| formula | symmetry | system | functional | remark | top zone-centre optical mode [1/cm] | experimental value |
|---|---|---|---|---|---|---|
| rock-salt PbS | - | at 3 gigapascals | DFT-LDA | doubtful; without LO-TO splitting | 103 | PbS (Fm-3m) at ambient pressure: highest zone-centre phonon 65 cm⁻¹ (at 300 K) |
| CsCl-type MgPd | Pm-3m | - | PET-OMAD-S (machine-learned potential) | without LO-TO splitting | 246 | - |
| CdAg | Pm-3m, No. 221 | at 6 gigapascals | PET-OMAD-S (machine-learned potential) | without LO-TO splitting | 160 | - |
| Ti2IrAl | P4/mmm | - | r2SCAN meta-GGA | without LO-TO splitting | 330 | - |
| α-quartz SiO2 | - | +3.6% [0001] uniaxial strain | DFT (PBEsol) | without LO-TO splitting | 1152 | unstrained SiO2 (P3221): highest zone-centre phonon 1157 cm⁻¹ (1.5 K, infrared reflectivity fit) |
| NbWCo6 | P-6m2 | - | MACE-MPA-0 (machine-learned potential) | without LO-TO splitting | 265 | - |
| Ti | P6/mmm, No. 191 | - | GFN1-xTB (tight binding) | without LO-TO splitting | 281 | - |
| ordered Sc0.5In0.5N | P4/nmm, No. 129 | - | DFT (PBEsol) | without LO-TO splitting | 586 | - |
| ordered ZnS0.5Se0.5 | P3m1, No. 156 | biaxially strained by +0.8% in the (0001) plane | SevenNet-0 (machine-learned potential) | without LO-TO splitting | 259 | - |
| AuCu2In | P-3m1 | - | DFT (PBEsol) | without LO-TO splitting | 216 | - |
| CuAgIrRu | P3m1, No. 156 | - | r2SCAN meta-GGA | without LO-TO splitting | 255 | - |
| VNb2CN2 | P-6m2, No. 187 | - | MACE-MPA-0 (machine-learned potential) | without LO-TO splitting | 549 | - |
| cubic perovskite MgRbF3 | - | - | DFT (PBEsol) | without LO-TO splitting | 408 | - |
| VTi2CN2 | I4/mmm, No. 139 | - | r2SCAN meta-GGA | without LO-TO splitting | 697 | - |
| 3C-SiC | F-43m, No. 216 | - | PET-MAD-S 1.6 (machine-learned potential) | without LO-TO splitting | 756 | highest zone-centre phonon 797.5 cm⁻¹ (3C (zinc blende), 292 K, FTIR reflectance) |
| blue gold (In2Au) | - | - | DFT (PBEsol) | without LO-TO splitting | 120 | - |
| LiAsCl6 | R-3, No. 148 | - | PET-MAD-S 1.6+D3(BJ) (machine-learned potential) | without LO-TO splitting | 324 | - |
| hcp Hf | P6_3/mmc, No. 194 | shear strain of +3% between the [0001] and [11-20] directions | PET-OMAD-S (machine-learned potential) | without LO-TO splitting | 110 | - |
| anatase TiO2 | I41/amd | - | PET-OMAD-S (machine-learned potential) | without LO-TO splitting | 612 | highest zone-centre phonon 639 cm⁻¹ (anatase, powder, Raman) |
| MoCoRhCu | I-4m2 | - | DFT (PBEsol) | without LO-TO splitting | 250 | - |
| InCu2Y | Fm-3m, No. 225 | constrained to the YAg2In lattice | PET-OMAD-S (machine-learned potential) | without LO-TO splitting | 144 | - |
| rock-salt LaP | Fm-3m, No. 225 | at 4 gigapascals | PBE+rVV10L | without LO-TO splitting | 179 | - |
| TiHfCN | P3m1, No. 156 | - | DFT (PBEsol) | without LO-TO splitting | 721 | - |
| HfVWC2 | R3m | - | DFT (PBEsol) | without LO-TO splitting | 680 | - |
| ordered Sc0.5Al0.5N | P-4m2, No. 115 | biaxially strained by -0.8% in the (001) plane | DFT (PBEsol) | without LO-TO splitting | 666 | - |
| hexagonal close-packed Ag | - | +1% [1-100] uniaxial strain | EAM (force field) | without LO-TO splitting | 172 | - |
| NiAs-type SnCu | P63/mmc | at 4 GPa | DFT (PBEsol) | without LO-TO splitting | 259 | - |
| NaNSe3 | R-3c, No. 167 | - | revPBE | doubtful: it relaxed to a cell whose proportions differ from the given one's by over 8%; without LO-TO splitting | 632 | - |
| SnPbS2 | R-3m, No. 166 | - | PET-OMAD-S (machine-learned potential) | without LO-TO splitting | 221 | - |
| ordered InSe0.5S0.5 | R3m, No. 160 | - | rev-vdW-DF2 | without LO-TO splitting | 259 | - |
| MgNaAs | P4/nmm, No. 129 | biaxially strained by -1% in the (001) plane | DFT (PBEsol) | without LO-TO splitting | 316 | - |
| B1 NaH | - | - | DFT (PBEsol) | without LO-TO splitting | 528 | highest zone-centre phonon 500.3 cm⁻¹ (powder, zone-centre TO phonon) |